Calculated properties

r²SCAN gives perovskite RbMnF3 in Pm-3m a cell parameter a of 4.225 Å, a density of 4.345 g/cm3, a mean nearest-neighbor separation of 2.288 Å, a min. Rb–1NN distance of 2.988 Å and a longest Rb–neighbour distance in the first coordination sphere of 2.988 Å. When it is measured, a = 4.25 Å and the density is 4.32 g/cm³ (perovskite).